PET-OMat-S (machine-learned potential) run on triclinic Ga2ZnSTe3 (P1, no. 1) finished: volume per atom = 29.2 A^3/atom
DFT (r2SCAN) run on In4GaPSb4 (R3m) finished: elastic modulus C33 = 93.43 GPa, elastic modulus C44 = 21.45 GPa, VRH Poisson's ratio = 0.295, Vickers hardness (empirical model) = 3.374 GPa, polycrystalline longitudinal sound velocity = 3.773 km/s, transverse sound velocity v_t of the polycrystalline aggregate = 2.035 km/s
r2SCAN+rVV10 run on monoclinic CoC2N2S2 (C2/m, no. 12), under 2 GPa finished: theoretical band gap = 0.68 eV; vs measured: CoC2N2S2 (C2/m) at ambient pressure: band gap = 3.2 eV (powder, diffuse reflectance)
SevenNet-0 (machine-learned potential) run on triclinic AlBiCu2OSe3 (P1, no. 1) finished: Voigt–Reuss–Hill shear modulus = 16.55 GPa, Hill Young's modulus E_H = 44.76 GPa, VRH Poisson's ratio = 0.352, polycrystalline longitudinal sound velocity = 3.424 km/s, transverse sound velocity v_t of the polycrystalline aggregate = 1.635 km/s, θ_D^el = 199.5 K